crystal & space group & system & theory & calculated band gap [eV] & experiment \\
\hline
L12 Fe$_{3}$Ga & Pm$\bar{3}$m, no. 221 & +0.75% [111] uniaxial strain & LDA & 0.00 & - \\
γ-GaSe & - & - & HSE06+D3 & 1.89 & band gap = 2.0 eV \\